First-principles data

- PbZnS₂ (I4̄2d, #122): PET-OMAD-S (machine-learned potential) mean atomic volume 23 Å³/atom
- Pt₃Si (C2/m, #12): CHGNet 0.3.0 (machine-learned potential) mean atomic volume 15 Å³/atom
- CeIr3 (R-3m), -0.8% uniaxial strain along [11-20]: PBEsol mean atomic volume 17 Å³/atom [expt.: unstrained CeIr3 (R-3m): volume = 17.65 Å³/atom (diffraction)]
- Pb₂TiBiSe₆ (R3̄, #148): r2SCAN mean atomic volume 29 Å³/atom
- Sc₂In₂P₃F₃ (C2, #5), uniaxial strain ε = -3% along [010]: HSE06 mean atomic volume 20 Å³/atom
- BaSr2Zn4 (Immm): HISS mean atomic volume 31 Å³/atom
- La₂ZrSn₂ (Immm, #71): SevenNet-l3i5 (machine-learned potential) mean atomic volume 31 Å³/atom
- HfZrPt₂Pd₄ (P4/mmm, #123), (110) in-plane biaxial strain of +0.8%: MACE-MPA-0 (machine-learned potential) mean atomic volume 16 Å³/atom
- TaPd₇ (C2/m, #12): SevenNet-l3i5 (machine-learned potential) mean atomic volume 16 Å³/atom
- PtNi3Ge4 (Pm): r2SCAN mean atomic volume 14 Å³/atom
- Ca₂LaInSi (I4mm, #107), (001) in-plane biaxial strain of -0.5%: PET-MAD-S 1.6 (machine-learned potential) mean atomic volume 29 Å³/atom
- L12 Pd₃Sn, (001) in-plane biaxial strain of -2%: LAK mean atomic volume 17 Å³/atom [expt.: unstrained Pd3Sn (Pm-3m): volume = 15.71 Å³/atom (diffraction)]
- metallic rhodium (Fm3̄m, #225), (110) in-plane biaxial strain of +2%: MEAM (force field) mean atomic volume 14 Å³/atom [expt.: unstrained Rh (Fm-3m): volume = 13.75 Å³/atom (diffraction)]
- V2GaC (P63/mmc), +2.4% biaxial strain in the (10-10) plane: PBEsol mean atomic volume 12 Å³/atom
- Ni₂CuSn₄ (R3̄m, #166): r2SCAN mean atomic volume 19 Å³/atom
- SrTaBr₇ (P2₁/m, #11): PBEsol mean atomic volume 39 Å³/atom
- CuAlSTe (Ama2, #40): PBEsol (remark: doubtful: it relaxed to a cell whose proportions differ from the given one's by over 8%) mean atomic volume 22 Å³/atom
- Au₂SnSb (P4/mmm, #123), uniaxial strain ε = +0.8% along [110]: PBEsol mean atomic volume 23 Å³/atom
- CuFeBr₂I₂ (P1, #1): MACE-MPA-0 (machine-learned potential) mean atomic volume 37 Å³/atom
- TbPtC₂ (Amm2, #38): PBEsol mean atomic volume 14 Å³/atom
- GaAl₆P₇ (R3m, #160): MACE-MPA-0 (machine-learned potential) mean atomic volume 21 Å³/atom
- Hf3ZrO2Te2 (P3m1): MS-B86bl mean atomic volume 17 Å³/atom
- ZrTa₂SiC₄ (P3m1, #156): HISS mean atomic volume 13 Å³/atom
- NdGeSi (Cmcm, #63): HISS mean atomic volume 22 Å³/atom
- Cr₄RuIr₄ (Imm2, #44): MACE-MPA-0 (machine-learned potential) mean atomic volume 13 Å³/atom
- Ag₂MgSiO₄ (I4̄, #82), external pressure of 2 GPa: r2SCAN mean atomic volume 13 Å³/atom
- Ag₂CuGeSe₂Te₂ (P1, #1): PBEsol mean atomic volume 26 Å³/atom
- ordered Sn₁.₅Si₁.₅Pb (P3m1, #156), external pressure of 1 GPa: HSE06 mean atomic volume 30 Å³/atom
- B₆P₃AsSb₂ (P3m1, #156): LAK mean atomic volume 14 Å³/atom
- PdAg3Au3In5 (P3m1): SG4 mean atomic volume 21 Å³/atom
- C₁₈H₁₀Te₄ (P1̄, #2), external pressure of 4.5 GPa: PET-OMat-S+D3(BJ) (machine-learned potential) mean atomic volume 10 Å³/atom
- WCoPt₂ (I4/mmm, #139), collinear AFM, moments changing sign from one (101) plane to the next: PBEsol mean atomic volume 14 Å³/atom